formula & symmetry & case & functional & result & measured \\
\hline
tetragonal MnRh$_{2}$Sb & I4/mmm & - & DFT-r2SCAN & volume 15.3 Å³/atom & - \\
monoclinic MnMgNa$_{2}$O$_{4}$ & P2/c & - & r²SCAN+U & maximum magnetic moment on an individual atom 2.67 μB; spontaneous magnetization 0.00 T; FM stabilisation energy against the most favourable competing order -1 meV per magnetic atom & - \\
hexagonal Pt$_{3}$Gd$_{5}$ & P6$_{3}$/mcm & - & DFT-r2SCAN & volume 24.9 Å³/atom & - \\
Nb5S4 & I4/m & - & DFT-r2SCAN & formation energy per atom -1.02 eV per atom & - \\
orthorhombic AlCdAsSe & Pmn2$_{1}$ & light: lamp, lifetime: 1, gap: HSE06, bands: semilocal & a photovoltaic cell's simulation (drift-diffusion, with HSE06's gap and AMSET on r²SCAN's bands) & power conversion efficiency under lamp illumination 22.11 %; Voc (lamp illumination) 0.97 V; short-circuit current per unit incident power under lamp illumination 289 mA/W; FF under lamp light 79 % & - \\
trigonal Sr$_{2}$H$_{3}$I & P$\bar{3}$m1 & - & DFT-r2SCAN & magnetic moment 0.00 μB/atom & - \\
orthorhombic IrCrO$_{4}$ & Cmmm & (010) surface plane & DFT-r2SCAN & surface energy per unit area 1.20 J m-2 & - \\
orthorhombic molybdenum nickel boride & - & - & the RPA on the volume (on r²SCAN's orbitals) & volume in the random-phase approximation 10.29 Å³/atom & volume 10.23 Å³/atom (diffraction) \\
orthorhombic Sn$_{6}$Zn$_{3}$Sr$_{2}$ & Cmcm & (010) surface plane & DFT-r2SCAN & surface energy per unit area 0.55 J m-2 & - \\
Re2SeS3 & P-1 & - & derived from r²SCAN and from the RPA on formation and cohesion (on r²SCAN's orbitals) & RPA heat of formation per unit volume 4.55 kJ/cm³ & - \\
hexagonal Ni$_{2}$HoCaAs$_{2}$ & P6$_{3}$/mmc & - & DFT-r2SCAN & volume 18.5 Å³/atom & - \\
cubic La$_{3}$TlO$_{6}$ & Ia$\bar{3}$ & - & DFT-r2SCAN & magnetic moment 0.00 μB/atom & - \\
AgBC4N4 & P-43m & - & DFT-HSE06 & computed E$_{g}$^dir 6.21 eV; density ρ 1.91 g/cm^3; ΔE vs. competing phases 583 meV per atom & density 1.964 g/cm³ (cubic, X-ray density) \\
monoclinic BeHf$_{2}$Si & P2$_{1}$/m & (100) surface plane & DFT-r2SCAN & surface energy per unit area 1.97 J m-2 & - \\
cubic VCsN$_{2}$ & Fd$\bar{3}$m & - & DFT-r2SCAN & magnetic moment 0.00 μB/atom & - \\
orthorhombic LaTe$_{3}$ (lanthanum tritelluride) & Cmcm & - & HSE06 with spin-orbit coupling & SOC-induced band gap narrowing (HSE06) 0.00 eV; band gap calculated using HSE06 without spin–orbit coupling 0.00 eV & - \\